crystal & space group & case & functional & computed minimum direct band gap [eV] & measured \\
\hline
M'-yttrium orthotantalate & P2/c & r2SCAN-optimized structure & QSGW & 7.94 & YTaO4 (C2/c): band gap = 5.0 eV (transmittance) \\
palladium monoselenide & P4$_2$/mbc & - & OFR2 & 0.40 & - \\
Ba$_2$GdInSe$_5$ & Cmc2$_1$ & - & RPBE & 1.29 & band gap = 2.24 eV (diffuse reflectance) \\
monoclinic hafnium(IV) oxide & - & - & r²SCANh & 5.56 & smallest direct gap = 5.61 eV (monoclinic, powder, 300 K, diffuse reflectance) \\
chalcopyrite AgGaS2 & I-42d & - & DFT-HSE06 & 2.23 & band gap = 2.69 eV (chalcopyrite, 300 K, direct) \\
bowieite (dirhodium trisulfide) & - & - & rVV10 & 0.18 & band gap = 0.8 eV (orthorhombic, thermal gap) \\
Ag$_2$In$_2$GeSe$_6$ & Cc & structure from r2SCAN with the rVV10 vdW correction & evGW0 & 1.62 & optical gap = 1.55 eV (single crystal, 300 K, at fixed absorption level 300 cm-1, optical transmission) \\
cubic vanadium(III) nitride & - & - & r²SCANh & 1.10 & - \\
hexagonal InGaO$_3$ & - & r2SCAN-optimized structure & r²SCAN0 & 4.61 & InGaO3 (β-Ga2O3 type, C2/m): band gap = 3.3 eV (approximate) \\
Ba$_3$GeS$_5$ & Pnma & structure from r2SCAN with the rVV10 vdW correction & G0W0@r²SCAN, plus r²SCAN's shift by spin-orbit coupling & 3.90 & band gap = 3.0 eV (orthorhombic, single crystal) \\
claudetite (As2O3) & P21/c & on the r2SCAN+rVV10 structure & an optimally tuned hybrid with spin-orbit coupling & 6.02 & band gap = 4.0 eV (monoclinic) \\
Cs$_2$Hg$_6$S$_7$ & P4$_2$nm & - & DFT-HSE06 & 1.41 & band gap = 1.63 eV (tetragonal) \\
orthorhombic perovskite strontium metaplumbate & - & r2SCAN-optimized structure & G0W0@r²SCAN & 1.62 & band gap = 1.76 eV (optical) \\
Rb$_2$CuVS$_4$ & Fddd & structure from r2SCAN with the rVV10 vdW correction & G0W0@HSE06 & 2.97 & - \\
CoP3 & Im-3 & - & r²SCAN0 & 1.28 & - \\
iodargyrite (silver monoiodide) & - & structure from r2SCAN with the rVV10 vdW correction & DFT-HSE06 & 2.53 & band gap = 2.8 eV \\
SnGeS$_3$ & P2$_1$/c & structure from r2SCAN with the rVV10 vdW correction & r²SCAN0 & 3.18 & band gap = 2.23 eV \\
Rb$_2$Zn$_3$(SeO$_3$)$_4$ & P2$_1$/c & r2SCAN-optimized structure & G0W0@HSE06 & 7.48 & - \\
CdI2-type iron diiodide & - & cell and atomic positions from r²SCAN+U+rVV10 & HISS & 3.61 & - \\
calcium diiodide & P-3m1 & - & revPBE+D3 & 4.25 & - \\
monoclinic magnesium wolframate & - & - & r²SCAN+D3 & 3.89 & band gap = 4.06 eV (wolframite, direct, optical absorption) \\
chalcopyrite copper indium ditelluride & - & - & B3LYP & 1.05 & band gap = 0.95 eV (chalcopyrite, 298 K) \\
LiCa$_3$OsO$_6$ & R-3c & - & HSE06+D3 & 2.66 & - \\
BaGa4Se7 & Pc & on the r2SCAN+rVV10 structure & G0W0@r²SCAN & 3.10 & band gap = 2.64 eV \\
Cr2SiO4 & Fddd & - & RPBE & 1.74 & - \\
CdSiP2 & I-42d & on the r2SCAN structure & G0W0@HSE06 & 2.33 & smallest direct gap = 2.71 eV (300 K, reflectance spectra) \\
alpha-antimony dioxide & - & - & B3LYP & 3.54 & band gap = 3.26 eV (powder, UV-vis absorption at room temperature) \\
β-lithium metagallate & - & r2SCAN-optimized structure & evGW0 & 6.54 & band gap = 5.6 eV (powder, optical band gap) \\
ZnCr2Se4 & Fd-3m & - & B3LYP & 1.71 & optical gap = 1.28 eV (spinel, optical measurement) \\
copper diphosphide & P2$_1$/c & r2SCAN-optimized structure & B3LYP & 2.07 & - \\
KAg$_2$PS$_4$ & I-42m & - & MS2 & 2.15 & - \\
CaAl$_2$Si$_2$O$_7$(OH)$_2$·H$_2$O & Cmcm & - & SCAN & 6.07 & - \\